Computed values

Li₂RaGeTe₃Se [Cm, monoclinic] by PET-MAD-S 1.6 (machine-learned potential) -> isotropic shear modulus μ (Hill approximation) 12.10 GPa, polycrystalline Young's modulus (Hill) 31.42 GPa, max. Γ phonon freq. (computed cell) 298.3 cm⁻¹, mixing energy relative to Li₂RaGeSe₄ and Li₂RaGeTe₄ in the I4̄2m structure 9.281 meV atom⁻¹, ν_VRH 0.298, longitudinal wave velocity of the polycrystalline aggregate 2.911 km s⁻¹
Cs₄Pd₂TeSe₃ [Pm, monoclinic] by MACE-MPA-0 (machine-learned potential) -> isotropic shear modulus μ (Hill approximation) 10.43 GPa, polycrystalline Young's modulus (Hill) 27.38 GPa, max. Γ phonon freq. (computed cell) 196.1 cm⁻¹, ν_VRH 0.313, longitudinal wave velocity of the polycrystalline aggregate 2.709 km s⁻¹, polycrystalline transverse sound velocity 1.414 km s⁻¹
AlIn₂GaN₄ [I4̄, tetragonal] by GFN1-xTB (tight binding) -> isotropic shear modulus μ (Hill approximation) 38.62 GPa, polycrystalline Young's modulus (Hill) 100.9 GPa, ν_VRH 0.307, theoretical Vickers hardness (Hv, empirical model) 5.832 GPa, longitudinal wave velocity of the polycrystalline aggregate 5.058 km s⁻¹, polycrystalline transverse sound velocity 2.671 km s⁻¹
Rh3Ni [Pmmm] by PET-OMat-S (machine-learned potential) -> isotropic shear modulus μ (Hill approximation) 117.9 GPa, polycrystalline Young's modulus (Hill) 302.4 GPa, ν_VRH 0.283, longitudinal wave velocity of the polycrystalline aggregate 5.829 km s⁻¹, polycrystalline transverse sound velocity 3.208 km s⁻¹, θD from elastic constants 449.1 K
CoNiCuAl2 [P3m1] by PET-OMat-S (machine-learned potential) -> isotropic shear modulus μ (Hill approximation) 55.09 GPa, polycrystalline Young's modulus (Hill) 145.6 GPa, elastic stiffness constant C11 217.9 GPa, elastic stiffness constant C12 110.4 GPa, elastic stiffness constant C13 75.24 GPa, elastic stiffness constant C33 265.8 GPa
BaLaAgS₃ [P2₁/m, monoclinic] by MACE-MPA-0 (machine-learned potential) -> isotropic shear modulus μ (Hill approximation) 27.38 GPa, polycrystalline Young's modulus (Hill) 70.28 GPa, ν_VRH 0.284, longitudinal wave velocity of the polycrystalline aggregate 4.194 km s⁻¹, polycrystalline transverse sound velocity 2.305 km s⁻¹, θD from elastic constants 258.9 K
Sc₃TiNi₃Pd [C2/c, monoclinic] by PET-OMat-S (machine-learned potential) -> isotropic shear modulus μ (Hill approximation) 36.03 GPa, polycrystalline Young's modulus (Hill) 97.79 GPa, max. Γ phonon freq. (computed cell) 288.2 cm⁻¹, mixing energy relative to Sc₃TiPd₄ and Sc₃TiNi₄ in the I4/mmm structure 13.12 meV atom⁻¹, ν_VRH 0.357, longitudinal wave velocity of the polycrystalline aggregate 5.167 km s⁻¹
trichromium dicarbide (Cr₃C₂) [R3̄c, rhombohedral] by MACE-MPA-0 (machine-learned potential) -> isotropic shear modulus μ (Hill approximation) 105.7 GPa, polycrystalline Young's modulus (Hill) 283.2 GPa, elastic stiffness constant C11 391.9 GPa, elastic stiffness constant C12 236.1 GPa, elastic stiffness constant C13 231.3 GPa, elastic stiffness constant C33 477.4 GPa; vs experimental value: Cr3C2 (Pnma): shear modulus 182 GPa (polycrystal, ultrasonic interferometry); Cr3C2 (orthorhombic, Pnma): Young's modulus 373 GPa (ceramic)
HfTi₂AlN [Cmcm, orthorhombic] by SevenNet-l3i5 (machine-learned potential) -> isotropic shear modulus μ (Hill approximation) 56.10 GPa, polycrystalline Young's modulus (Hill) 146.8 GPa, ν_VRH 0.309, longitudinal wave velocity of the polycrystalline aggregate 5.381 km s⁻¹, polycrystalline transverse sound velocity 2.830 km s⁻¹, θD from elastic constants 382.5 K
BiSbSSe₂ [P2/m, monoclinic] by rVV10 -> isotropic shear modulus μ (Hill approximation) 22.47 GPa, polycrystalline Young's modulus (Hill) 56.58 GPa, max. Γ phonon freq. (computed cell) 211.1 cm⁻¹, mixing energy relative to Bi₂SSe₂ and Sb₂SSe₂ in the R3̄m structure 0.943 meV atom⁻¹, ν_VRH 0.259
ScInGa₂O₆ [Imm2, orthorhombic] by MACE-MPA-0 (machine-learned potential) -> isotropic shear modulus μ (Hill approximation) 72.06 GPa, polycrystalline Young's modulus (Hill) 188.7 GPa, max. Γ phonon freq. (computed cell) 628.2 cm⁻¹, mixing energy relative to InGaO₃ and ScGaO₃ in the P63/mmc structure 14.62 meV atom⁻¹, ν_VRH 0.309, longitudinal wave velocity of the polycrystalline aggregate 6.819 km s⁻¹
IrGeP [Pmn2₁, orthorhombic] by DFT-PBEsol -> isotropic shear modulus μ (Hill approximation) 120.2 GPa, polycrystalline Young's modulus (Hill) 296.7 GPa, ν_VRH 0.235, longitudinal wave velocity of the polycrystalline aggregate 5.763 km s⁻¹, polycrystalline transverse sound velocity 3.393 km s⁻¹, θD from elastic constants 447.2 K
ZnHg₅Te₆ [P31m, trigonal] by Stillinger-Weber (force field) -> isotropic shear modulus μ (Hill approximation) 15.30 GPa, polycrystalline Young's modulus (Hill) 41.12 GPa, max. Γ phonon freq. (computed cell) 249.8 cm⁻¹, mixing energy relative to ZnTe and HgTe in the P63mc structure 2.998 meV atom⁻¹, ν_VRH 0.344, longitudinal wave velocity of the polycrystalline aggregate 2.881 km s⁻¹
Ta₅Nb₆Pd [Immm, orthorhombic] by MACE-MPA-0 (machine-learned potential) -> isotropic shear modulus μ (Hill approximation) 46.84 GPa, polycrystalline Young's modulus (Hill) 130.1 GPa, ν_VRH 0.388, longitudinal wave velocity of the polycrystalline aggregate 4.612 km s⁻¹, polycrystalline transverse sound velocity 1.971 km s⁻¹, θD from elastic constants 253.0 K
BaOsF₆ [R3̄, rhombohedral] by SevenNet-l3i5+D3(BJ) (machine-learned potential) -> isotropic shear modulus μ (Hill approximation) 21.36 GPa, polycrystalline Young's modulus (Hill) 55.06 GPa, elastic stiffness constant C11 74.75 GPa, elastic stiffness constant C12 28.10 GPa, elastic stiffness constant C13 22.66 GPa, elastic stiffness constant C33 96.33 GPa
Ba₄ZnAg₂Al [Pmm2, orthorhombic] by PET-OMat-S (machine-learned potential) -> isotropic shear modulus μ (Hill approximation) 7.13 GPa, polycrystalline Young's modulus (Hill) 19.16 GPa, max. Γ phonon freq. (computed cell) 212.3 cm⁻¹, ν_VRH 0.343, longitudinal wave velocity of the polycrystalline aggregate 2.496 km s⁻¹, polycrystalline transverse sound velocity 1.221 km s⁻¹
RaCoO₆At [P312, trigonal] by PET-MAD-S 1.6 (machine-learned potential) -> isotropic shear modulus μ (Hill approximation) 38.95 GPa, polycrystalline Young's modulus (Hill) 101.5 GPa, elastic stiffness constant C11 179.2 GPa, elastic stiffness constant C12 95.43 GPa, elastic stiffness constant C13 49.05 GPa, elastic stiffness constant C33 93.72 GPa
Cs₂Ca₂AsSb [P4mm, tetragonal] by DFT-r2SCAN -> isotropic shear modulus μ (Hill approximation) 10.24 GPa, polycrystalline Young's modulus (Hill) 26.17 GPa, elastic stiffness constant C11 42.13 GPa, elastic stiffness constant C12 6.28 GPa, elastic stiffness constant C13 12.68 GPa, elastic stiffness constant C33 29.78 GPa
Cd₂Hg₃S₃Se₂ [Imm2, orthorhombic] by Stillinger-Weber (force field) -> isotropic shear modulus μ (Hill approximation) 27.30 GPa, polycrystalline Young's modulus (Hill) 71.12 GPa, ν_VRH 0.303, longitudinal wave velocity of the polycrystalline aggregate 3.749 km s⁻¹, polycrystalline transverse sound velocity 1.994 km s⁻¹, θD from elastic constants 223.5 K
ilmenite-type ZnGeO3 [R-3] by rigid-ion Morse (force field) -> isotropic shear modulus μ (Hill approximation) 88.42 GPa, polycrystalline Young's modulus (Hill) 229.9 GPa, elastic stiffness constant C11 388.3 GPa, elastic stiffness constant C12 150.3 GPa, elastic stiffness constant C13 88.70 GPa, elastic stiffness constant C33 317.1 GPa
CaIr2Al9 [P6/mmm] by MACE-MPA-0 (machine-learned potential) -> isotropic shear modulus μ (Hill approximation) 37.99 GPa, polycrystalline Young's modulus (Hill) 100.0 GPa, elastic stiffness constant C11 154.4 GPa, elastic stiffness constant C12 90.10 GPa, elastic stiffness constant C13 63.99 GPa, elastic stiffness constant C33 102.4 GPa
Y₃RhIn₂Al₃ [P6̄2m, hexagonal] by DFT-PBEsol -> isotropic shear modulus μ (Hill approximation) 55.66 GPa, polycrystalline Young's modulus (Hill) 137.2 GPa, elastic stiffness constant C11 141.2 GPa, elastic stiffness constant C12 45.84 GPa, elastic stiffness constant C13 62.59 GPa, elastic stiffness constant C33 149.2 GPa
Nb3CoC4 [Pm-3m] by PET-OMat-S (machine-learned potential) -> isotropic shear modulus μ (Hill approximation) 165.4 GPa, polycrystalline Young's modulus (Hill) 415.4 GPa, max. Γ phonon freq. (computed cell) 620.1 cm⁻¹, ν_VRH 0.256, longitudinal wave velocity of the polycrystalline aggregate 8.261 km s⁻¹, polycrystalline transverse sound velocity 4.733 km s⁻¹
RbLiSnBr₃Cl₃ [P1, triclinic] by SevenNet-l3i5+D3(BJ) (machine-learned potential) -> isotropic shear modulus μ (Hill approximation) 4.78 GPa, polycrystalline Young's modulus (Hill) 12.71 GPa, max. Γ phonon freq. (computed cell) 311.4 cm⁻¹, mixing energy relative to RbLiSnCl₆ and RbLiSnBr₆ in the P312 structure -0.607 meV atom⁻¹, ν_VRH 0.329, longitudinal wave velocity of the polycrystalline aggregate 2.379 km s⁻¹